Calculated properties

| Crystal | Symmetry | Method | Result | measured |
|---|---|---|---|---|
| AgFeS2 | Pmc21 | r²SCAN | calculated band gap 0.9 eV | AgFeS2 (I-42d): band gap = 0.88 eV (nanostructure, optical measurements on nanowire ensembles) |
| LiTcNF5 | P-1 | r²SCAN | calculated least direct gap 1.53 eV | - |
| orthorhombic B2Ru | - | r²SCAN | density 7.58 g/cm³; cohesive energy 6.54 eV/atom; states at Fermi level 0.182 per eV per atom | density = 7.567 g/cm³ (X-ray) |
| monoclinic wolframite-type CuO4W | - | GGA-PBEsol | net magnetic moment 0.0 μB/atom | - |
| EuAl2Te4 | I422 | r²SCAN | bulk modulus 27 GPa | - |
| Al2OsRh | I4/mmm | r²SCAN | formation energy -0.8 eV/atom | - |
| Cs2O3Zr | Cmcm | r2SCAN+rVV10 | density 5.27 g/cm³; energy above competing phases -82 meV/atom; cohesive energy 5.41 eV/atom | density = 5.2 g/cm³ (orthorhombic, theoretical (X-ray) density) |
| ordered Sn0.25Ge0.5Si0.25 | I-42d | r²SCAN | density 4.92 g/cm³; energy above competing phases 38 meV/atom; cohesive energy 3.88 eV/atom | - |